Computed values

When KNa2VO4 (I-42m) (at 2.5 GPa) is calculated with MS0, the volume per atom is 14.3 Å^3/atom. We ran r2SCAN+SOC on CaAuZn2Si (I4mm) (-1.2% uniaxial strain along [100]) and found that its DOS within ~0.2 eV of E_F is 0.296 states/eV per atom, its E_strained − E_unstrained is 1.055 meV per atom and its uniaxial stress (+ tensile, − compressive) is -1.465 GPa. When Ag2CdHfSe2Te2 (Fmm2) is calculated with r2SCAN+D3(BJ), the volume per atom is 30.1 Å^3/atom. When La2GaSn2Ge (P-6m2) is calculated with HSEsol+SOC, the DOS within ~0.2 eV of E_F is 0.416 states/eV per atom. When Ba3SrAg4Te6 (Cm) is calculated with HSE06, the theoretical energy gap is 2.05 eV. We ran HISS on CO2 (carbon dioxide) (C2) and found that its volume per atom is 8.9 Å^3/atom. In experiments on CO2 (Pa-3), the volume is 14.82 Å³/atom (150 K, diffraction). We ran r2SCAN+D3(BJ)-ATM+SOC on In6P3AsSb2 (P3m1) (-1.5% uniaxial strain along [1-100]) and found that its E_strained − E_unstrained is 1.502 meV per atom and its uniaxial stress (+ tensile, − compressive) is -1.107 GPa. When MgSnSi2Sb4 (I-4) is calculated with PBEsol, the DOS within ~0.2 eV of E_F is 0.252 states/eV per atom. We ran PET-MAD-S 1.6+D3(BJ) (machine-learned potential) on Ag2CdSnTe4 (I-42m) and found that its G_Hill is 9.90 GPa, its VRH-averaged elastic modulus E is 27.59 GPa, its elastic tensor component C11 is 49.70 GPa, its elastic tensor component C12 is 40.06 GPa, its elastic tensor component C13 is 39.90 GPa and its elastic tensor component C33 is 50.76 GPa. When SnBi4S7 (P-3m1) (+1.2% uniaxial strain along [11-20]) is calculated with r2SCAN+rVV10, the E_strained − E_unstrained is 0.826 meV per atom and the uniaxial stress (+ tensile, − compressive) is 0.858 GPa. We ran LDA on CrB-type scandium monosilicide (-3% uniaxial strain along [010]) and found that its DOS within ~0.2 eV of E_F is 0.506 states/eV per atom, its mean Fermi velocity ⟨v_F⟩ is 4.349 10⁵ m/s, its E_strained − E_unstrained is 13.30 meV per atom and its uniaxial stress (+ tensile, − compressive) is -8.489 GPa. When GaBNP (P3m1) (-3.6% biaxial strain in the (0001) plane, other dimensions held) is calculated with PBEsol, the harmonic average of the effective mass of holes over crystal directions is 0.399 mₑ, the E_strained − E_unstrained is 45.09 meV per atom and the average in-plane normal stress (+ tensile, − compressive) is -18.36 GPa. We ran BLYP on B3N2P (Imm2) and found that its heat of formation is -0.65 eV/atom. When BaHBrCl (Pm) (+0.5% biaxial strain in the (001) plane) is calculated with r2SCAN, the lowest zone-center optical phonon frequency (negative if imaginary) is 46.36 cm-1, the average high-frequency dielectric constant is 2.979 and the directionally averaged long-wavelength refractive index is 1.726. When Sr4Ir2Pt2C3N (Fmmm) is calculated with r2SCAN, the C–neighbour distance averaged over the 2 closest atoms is 1.905 Å. When RhTeS2 (C2/m) is calculated with LDA, the DOS within ~0.2 eV of E_F is 0.297 states/eV per atom and the mean Fermi velocity ⟨v_F⟩ is 6.110 10⁵ m/s.